DFT results

ULa2O6 [P-3m1] | DFT-r2SCAN | volume: 14.5 Å³ per atom
VSn<sub>2</sub>SSe<sub>5</sub> [P3m1, No. 156] | sX-LDA | net magnetic moment: 0.15 μB per atom
ScOCl [C2/m] | DD-r2SCANH | calculated band gap: 7.05 eV
α-N [Pa-3], at 0.5 GPa | rev-vdW-DF2 (remark: doubtful: the pseudopotential, basis or grid may have caused an error) | volume: 19.0 Å³ per atom
MnNaO<sub>2</sub> [P2/c, No. 13], -1.5% uniaxial strain along [001] | PBEsol+DMFT | largest lasting moment of a d shell in the paramagnet: 3.887 μB | largest instantaneous moment of a d shell: 3.966 μB
Al<sub>6</sub>N<sub>3</sub>PAs<sub>2</sub> [P3m1, No. 156] | PET-OMAD-S (machine-learned potential) | elastic constant C44: 35.29 GPa | Poisson's ratio (Hill average): 0.347 | longitudinal speed of sound in a polycrystal: 6.656 km/s | transverse speed of sound in a polycrystal: 3.223 km/s | elastic Debye temperature: 432.1 K
Pt2In [I4/mmm], at 15 GPa | DFT-PBEsol | volume: 15.4 Å³ per atom
Ge<sub>2</sub>Te<sub>3</sub> [P-31m, No. 162], +0.5% uniaxial strain along [0001] | r2SCAN+rVV10 | density of states within about 0.2 eV of the Fermi level: 0.363 states/eV per atom | energy relative to the unstrained cell: 0.061 meV/atom | uniaxial stress, positive in tension: 0.136 GPa
InNbO4 [P2/c] | DFT-PBEsol | calculated smallest direct gap: 3.394 eV
SnNb<sub>3</sub>S<sub>5</sub>Se<sub>3</sub> [P3m1, No. 156], at 1.5 GPa | GFN1-xTB (tight binding) | volume: 16.7 Å³ per atom
Ni<sub>4</sub>FeMn<sub>3</sub> [P2/m, No. 10] | GAM | density of states within about 0.2 eV of the Fermi level: 0.675 states/eV per atom | spin polarisation near the Fermi level: -60.31 % | largest spin moment on one atom: 3.655 μB
15R-ZnS [R3m], +4.5% biaxial strain in the (0001) plane | DFT (LDA) | calculated smallest direct gap: 1.472 eV [observed: unstrained ZnS (F-43m): band gap = 3.7 eV (295 K, optical transmission)]
Pt3Ni [P4/mmm] | LDA+SOC | density of states within about 0.2 eV of the Fermi level: 1.738 states/eV per atom | largest spin moment on one atom: 0.053 μB | largest orbital moment on one atom, in size: 0.004 μB
NiTi<sub>3</sub> [Pm-3n, No. 223] | OFR2 | formation energy: -0.19 eV per atom
Ni<sub>7</sub>Fe<sub>2</sub>Mn<sub>5</sub> [P4/mmm, No. 123] | mBEEF | density of states within about 0.4 eV of the Fermi level: 0.611 states/eV per atom | spin polarisation near the Fermi level: -53.25 % | largest spin moment on one atom: 3.824 μB
ordered Mg<sub>0.75</sub>Zn<sub>0.25</sub>Se<sub>0.25</sub>Te<sub>0.75</sub> [P3m1, No. 156] | DFT-r2SCAN | volume: 30.5 Å³ per atom
VS<sub>2</sub> [R3m, No. 160], at 0.5 GPa | rev-vdW-DF2 | volume: 16.6 Å³ per atom
Ga<sub>6</sub>InSb<sub>4</sub>As<sub>3</sub> [R3m, No. 160] | PET-OMat-S (machine-learned potential) | shear modulus (Hill average): 27.00 GPa | Young's modulus (Hill average): 67.85 GPa | elastic constant C11: 83.68 GPa | elastic constant C12: 28.08 GPa | elastic constant C13: 24.03 GPa | elastic constant C33: 98.56 GPa
GaAlBSb3 [Cm] | DFT (LDA) | formation energy: 0.12 eV per atom
Co<sub>6</sub>ZrGe<sub>6</sub> [P6/mmm, No. 191] | optB86b-vdW (remark: doubtful: it includes the strain energy of another functional's geometry) | formation energy: -0.36 eV per atom
HfSrF<sub>6</sub> [R-3, No. 148] | GAM | mean electron effective mass: 0.66 electron masses
V<sub>2</sub>CoBa<sub>3</sub>O<sub>9</sub> [P-3m1, No. 164] | DFT-r2SCAN | density: 6.357 g/cm³ | mean distance to the nearest neighbour: 2.070 Å | lattice constant a: 5.604 Å | lattice constant c: 6.885 Å | mean distance from the V site to its 6 nearest neighbours: 1.924 Å
RuCa<sub>2</sub>LiO<sub>6</sub> [I4/m, No. 87], +1.6% uniaxial strain along [110] | OFR2 | density of states within about 0.2 eV of the Fermi level: 0.373 states/eV per atom | spin polarisation near the Fermi level: 73.58 % | largest spin moment on one atom: 0.615 μB
SnHg<sub>3</sub>S<sub>4</sub> [Pm-3m, No. 221] | DFT-r2SCAN | Poisson's ratio (Hill average): 0.340 | longitudinal speed of sound in a polycrystal: 3.666 km/s | transverse speed of sound in a polycrystal: 1.803 km/s | elastic Debye temperature: 215.9 K
BaSr2Mg3O6 [C2], +3% shear strain between [100] and [010] | EV93 | hole mass (harmonic mean over directions): 3.026 m_e
ordered Cd<sub>0.125</sub>Zn<sub>0.875</sub> [Fm-3m, No. 225] | DFT-PBEsol | lowest optical phonon at the zone centre (negative if imaginary): 65.34 cm⁻¹
FeAgS<sub>2</sub> [I-4, No. 82] | GW (G0W0 from HSE06) | calculated smallest direct gap: 2.590 eV
BaSeCl [Immm, No. 71] | DD-r2SCANH | calculated band gap: 3.28 eV
ordered SnSe<sub>0.5</sub>Te<sub>0.5</sub>, 2D slab | DFT-PBEsol | ionization potential: 4.05 eV
ordered Ta<sub>0.2</sub>Nb<sub>0.8</sub>N [R-3m, No. 166], at 6 GPa | DFT-r2SCAN | change in volume: -1.761 %
Co<sub>3</sub>Cu [P-6m2, No. 187] | DFT (LDA) (remark: doubtful: it includes the strain energy of another functional's geometry) | formation energy: 0.07 eV per atom
Cu5SnPb [P4/mmm] | TM (remark: doubtful: it includes the strain energy of another functional's geometry) | formation energy: 0.16 eV per atom